orthorhombic MgZnSe$_2$ [Pmc2$_1$], substitutional arsenic on the selenium site (site 2 of 2), 1 in 16 by hybrid DFT (HSE06) (remark: doubtful: it includes the strain energy of another functional's geometry) -> substitution energy 2.68 eV
Na2AuCoO4 [Amm2], (010) surface, 9.0 Å film by DFT (r2SCAN) (remark: not the ground state) -> net moment 0.25 μB per atom
barite (BaSO$_4$), (0 0 1) facet, 7.1 Å film by hybrid DFT (HSE06) -> mean distance to the nearest neighbour 1.685 Å, distance between the film's outermost nuclei 6.343 Å, shortest distance between two atoms 1.447 Å
monoclinic LaZrTaN$_3$ [P2$_1$/m] by DFT (r2SCAN) -> density of states within about 0.4 eV of the Fermi level 0.303 states/eV per atom
orthorhombic MgNi$_5$P$_2$ [Immm] by HSE03 -> density of states within about 0.4 eV of the Fermi level 0.407 states/eV per atom
trigonal Hf$_4$ZrSe$_6$Te$_4$ [P3m1], neutral oxygen interstitial, 45-atom cell by r2SCAN+D3(BJ) -> density of states within about 0.4 eV of the Fermi level 0.163 states/eV per atom
Sc2Se3 [Fddd], (010) surface, 10.7 Å film by DFT (PBEsol) -> electron affinity 4.62 eV
tetragonal PtNi$_2$Cu$_3$Al$_6$ [I4mm] by HSE12s -> bulk modulus 146 GPa
cubic Ti$_4$CuTe$_8$ [F$\bar{4}$3m] by DFT (PBEsol) -> volume 25.7 Å³ per atom
tetragonal La$_2$Ir$_3$RhSi$_4$ [P$\bar{4}$m2], neutral iridium antisite on the rhodium site, 40-atom cell by DFT (PBEsol) -> density of states within about 0.4 eV of the Fermi level 0.420 states/eV per atom
tetragonal UAsS [I4/mmm] by hybrid DFT (HSE06) (remark: doubtful: the cells may be in different spin or electronic states, so their differences needn't come from the stated change) -> density of states within about 0.4 eV of the Fermi level 0.449 states/eV per atom, spin polarisation near the Fermi level 68.60 %, largest spin moment on one atom 2.280 μB [experiment: UAsS (P4/nmm): ordered moment 1.24 μB (for U, 4 K, neutron powder diffraction)]
(0 1 0) monoclinic Ga$_4$AlAsSb$_4$ surface [Cm], 4.3 Å film by DFT (r2SCAN) -> surface energy 0.47 J/m²
(11$\bar{2}$0) rhombohedral Mg$_3$La$_2$Zn$_3$ surface [R3m], 12.5 Å film by r2SCAN+SOC (remark: doubtful: it includes the strain energy of another functional's geometry) -> surface energy 0.95 J/m²
K2Pd3Te4 [Fmmm], (001) surface, 13.5 Å film by DFT (r2SCAN) -> electron affinity 3.07 eV
rhombohedral La$_3$Pd$_2$Ag [R$\bar{3}$c] by DFT (PBEsol) -> lowest optical phonon at the zone centre (negative if imaginary) 45.21 cm⁻¹
Fe5Si [P-3m1], Al substituting for Si, 1 in 6 by GAM (remark: doubtful: it includes the strain energy of another functional's geometry) -> substitution energy 1.47 eV